Crystal, Symmetry, System, Method, Remark, Result, expt.
monoclinic AlY4SiNO8, "P21/c, no. 14", -, revPBE0, -, computed widest gap in the density of states around EF 6.124 eV; computed E_LUMO − E_HOMO 6.124 eV, "band gap 4.56 eV (powder, 295 K, diffuse reflectance)"
cinnabar-type mercuric selenide, -, -, LDA, -, computed widest gap in the density of states around EF 0.729 eV; computed E_LUMO − E_HOMO 0.729 eV, HgSe (F-43m): band gap 0.0 eV (zero-gap material)
orthorhombic Ca2Na2C3O9, "Amm2, no. 38", "chlorine substituting for oxygen (site 3 of 4), 5.56% Cl", r2SCAN0, -, computed widest gap in the density of states around EF 4.702 eV; computed E_LUMO − E_HOMO 4.702 eV; M_tot per cell 1 μ_B; largest single-site spin moment (m_max) 0.223 μ_B, "undoped Ca2Na2C3O9 (Amm2): optical gap 6.05 eV (powder, UV cutoff edge in diffuse reflectance)"
cubic Cu3Gd3Sb4, "I-43d, no. 220", "silicon substituting for antimony, 1 in 16", HISS, doubtful, computed widest gap in the density of states around EF 0.392 eV, -
tetragonal ScCs2Cl5, "P4/mmm, no. 123", "zirconium substituting for scandium, 1 in 4", TM, -, computed widest gap in the density of states around EF 3.385 eV; computed E_LUMO − E_HOMO 0.000 eV, -
beta-bismuth orthotantalate, -, "hafnium substituting for bismuth (site 2 of 2), 1 in 4", HSE06, -, computed widest gap in the density of states around EF 3.821 eV; computed E_LUMO − E_HOMO 0.000 eV; M_tot per cell 1 μ_B; largest single-site spin moment (m_max) 0.300 μ_B, "undoped BiTaO4 (P-1): band gap 2.77 eV (powder, UV-visible diffuse reflectance)"
monoclinic Zn4Cd2S3Se3, "Pm, no. 6", "chlorine substituting for selenium (site 2 of 3), 1 in 6", HSE06, -, computed widest gap in the density of states around EF 1.363 eV; computed E_LUMO − E_HOMO 0.000 eV, -
monoclinic Hf2CuNaSe5, "P21/m, no. 11", -, HSE06, -, computed widest gap in the density of states around EF 1.296 eV; computed E_LUMO − E_HOMO 1.296 eV, -
3R-CuCNS, -, "aluminum substituting for copper, 1 in 8", r2SCAN+SOC, -, computed widest gap in the density of states around EF 0.884 eV; computed E_LUMO − E_HOMO 0.884 eV, "undoped CuCNS (beta, hexagonal (rhombohedral), R3m): band gap 3.6 eV (powder, UV-visible absorption)"
monoclinic ordered Mg0.4Cd0.6Se0.4Te0.6, "Cm, no. 8", -, HSE06, -, computed widest gap in the density of states around EF 1.900 eV; computed E_LUMO − E_HOMO 1.900 eV, -
rhombohedral ordered GaP0.625As0.375, "R3m, no. 160", "neutral arsenic-on-gallium antisite defect (site 2 of 8), 48-atom cell", PBEsol, -, computed widest gap in the density of states around EF 0.314 eV; computed E_LUMO − E_HOMO 0.314 eV, -
tetragonal Al2GaP2As, "I-4m2, no. 119", -, MGGAC, -, computed widest gap in the density of states around EF 2.294 eV; computed E_LUMO − E_HOMO 2.294 eV, -
orthorhombic yttrium orthoscandate (YScO3), "Imma, no. 74", -, HSE06, -, computed widest gap in the density of states around EF 5.221 eV; computed E_LUMO − E_HOMO 5.221 eV, YScO3 (amorphous): band gap 6.0 eV (film)
monoclinic ordered CuAlSe1.5Te0.5, "C2, no. 5", "phosphorus substituting for selenium (site 2 of 2), 1 in 12", r²SCAN, -, computed widest gap in the density of states around EF 1.441 eV; computed E_LUMO − E_HOMO 0.000 eV, -
Ga6AlAs7, Imm2, "Ge substituting for As (site 2 of 4), 1 in 14", PBEsol, -, computed widest gap in the density of states around EF 0.306 eV; computed E_LUMO − E_HOMO 0.000 eV, -
Ga2AlPAs2, C2, -, HSE06, -, computed widest gap in the density of states around EF 2.066 eV; computed E_LUMO − E_HOMO 2.066 eV, -